Computed values

| formula | symmetry | system | measured | theory | remark | result |
|---|---|---|---|---|---|---|
| zinc-blende ZnO | - | - | a = 4.47 Å (zinc-blende); ZnO (zincite, P63mc): density = 5.68 g/cm³ (specific gravity) | DFT (PBE) | - | ρ_calc 5.484 g/cc; mean distance to the closest neighbouring atom 2.000 Å; cell length a 4.619 Å; average of the 4 shortest interatomic distances from the O site 2.000 Å |
| SnGe | C2/m | +1.5% biaxial strain in the (001) plane | - | DFT (PBEsol) | - | theoretical VBM–CBM gap 0.00 eV |
| LiAgCl2 | R-3m | -3% uniaxial strain along [0001], other dimensions held | - | DFT (r2SCAN) | - | me* 0.41 m_e |
| zirconium titanium nickel silicide (ZrTi2NiSi4) | Pm, monoclinic | - | - | DFT (PBEsol) | doubtful: the average over energy may be far from the value at the Fermi level itself, and can even change the other way | mean density of states in a window of roughly ±0.2 eV centred on EF 0.573 states/eV per atom |
| PbFCl-type zirconium oxysulfide | - | (001)-plane biaxial strain: -1.5% | - | GW (G₀W₀@PBE) | - | theoretical VBM–CBM gap 1.50 eV |
| trigonal tellurium | P3121, trigonal | - | volume = 33.94 Å³/atom (diffraction) | DFT (PBE) | - | volume 34.8 Å^3/atom |
| CuAu-ordered silver indium selenide | - | - | AgInSe2 (I-42d): highest zone-centre phonon = 219 cm⁻¹ (single crystal, polarised far-infrared reflectivity at room temperature) | WC | without LO-TO splitting | highest optical phonon frequency at Γ 205 cm⁻¹ |
| LaAs3O8 | Cm, monoclinic | - | - | TPSS | doubtful: it includes the strain energy of another functional's geometry | E_f -1.56 eV atom⁻¹ |
| In3P2Sb | Imm2, orthorhombic | - | - | optB88-vdW | - | E_f -0.15 eV atom⁻¹ |
| 19H-SiC | P3m1 | +3% uniaxial strain along [0001] | - | Tersoff (force field) | - | E(ε) − E(0) 15.11 meV per atom; uniaxial stress (tension positive) 15.70 GPa |
| gold gallium telluride (AuGaTe2) | R-3m, rhombohedral | - | - | SCAN | - | volume 23.6 Å^3/atom |
| NiSnTa2O8 | C2/m | - | - | DFT (PBE) | doubtful | me* 3.73 m_e |
| Cu6InBi | Pmm2 | - | - | DFT (PBE) | - | first-shell In bond distance (max.) 2.907 Å |
| lutetium chloride | - | sheet | - | DFT (PBEsol) | - | theoretical VBM–CBM gap 5.33 eV |
| scandium copper gallium oxide (ScCu2GaO4) | P-3m1, trigonal | (0001)-plane biaxial strain: -3% | - | MACE-MPA-0 (machine-learned potential) | without LO-TO splitting | highest optical phonon frequency at Γ 688 cm⁻¹ |
| r-BN | R3m | - | BN (zincblende, F-43m): shear modulus = 399 GPa (single crystal, Brillouin scattering); BN (α, P63/mmc): Young's modulus = 84.83 GPa (ceramic, 298 K, hot-pressed, parallel to pressing direction) | rVV10 | - | VRH shear modulus G 93.47 GPa; VRH-averaged elastic modulus E 228.2 GPa; c11 867.2 GPa; c12 188.6 GPa; c13 -0.93 GPa |
| Ti3V2CN4 | R3m, rhombohedral | [0001]–[1-100] shear strain: +1.8% | - | DFT (PBEsol) | - | theoretical VBM–CBM gap 0.00 eV |
| Cd5S4Se | Cm, monoclinic | (010)-plane biaxial strain: +1% | - | DFT (r2SCAN) | - | volume 26.4 Å^3/atom |
| boron phosphide | P-6m2, hexagonal | - | BP (F-43m): volume = 11.68 Å³/atom (diffraction) | DFT (LDA) | - | volume 15.6 Å^3/atom |
| strontium hafnium zirconium oxide (Sr2HfZrO6) | I4/m, tetragonal | (110)-plane biaxial strain: -3% | - | BLYP | - | theoretical minimum direct band gap 3.971 eV |
| Mn2HfTiO6 | R3 | - | - | PBE+U | - | largest local spin magnetic moment μ_spin 4.521 μ_B |
| bismuth ruthenium iron oxide (Bi2RuFeO6) | R3, rhombohedral | +2% equibiaxial strain in (0001), other strain components zero | - | DFT (r2SCAN) | - | magnetic moment per atom 0.60 μB per atom |
| titanium tungsten oxide (TiWO4) | I-4m2, tetragonal | (001)-plane biaxial strain: -2.25% | - | DFT (r2SCAN) | - | volume 10.5 Å^3/atom |
| SbInSe2Te | R3m, rhombohedral | - | - | SevenNet-l3i5+D3(BJ) (machine-learned potential) | without LO-TO splitting | highest optical phonon frequency at Γ 189 cm⁻¹ |
| hafnium lead carbide | P63/mmc, hexagonal | - | - | DFT (r2SCAN) | - | theoretical VBM–CBM gap 0.00 eV |
| lanthanum niobate | P-4m2, tetragonal | - | LaNbO4 (C2/c): volume = 13.95 Å³/atom (diffraction) | DFT (PBE) | - | volume 12.9 Å^3/atom |
| barium strontium titanium oxide (Ba2SrTi3O9) | Amm2, orthorhombic | (001)-plane biaxial strain: -1.6% | - | DFT (PBEsol) | - | volume 12.1 Å^3/atom |
| InAlAsSb | Pmm2 | - | - | DFT (PBE) | - | volume 29.7 Å^3/atom |
| silver plumbite | C2/c, monoclinic | -3% [100] uniaxial strain, lateral dimensions fixed | - | DFT (PBE) | - | me* 0.51 m_e |
| molybdenum vanadium sulfide (Mo3VS8) | Imm2, orthorhombic | +1.5% uniaxial deformation along [001] | - | PBE+D3(BJ) | - | mean density of states in a window of roughly ±0.4 eV centred on EF 0.242 states/eV per atom; E(ε) − E(0) 2.366 meV per atom; uniaxial stress (tension positive) 3.024 GPa |
| KBe2BO3F2 | R32 | - | volume = 11.78 Å³/atom (diffraction) | PET-OMat-S (machine-learned potential) | - | volume 12.5 Å^3/atom |
| Al2B3N3P2 | Cm, monoclinic | external pressure of 20 GPa | - | DFT (PBE) | doubtful | direction-averaged hole mass mh (harmonic mean) 0.439 m_e |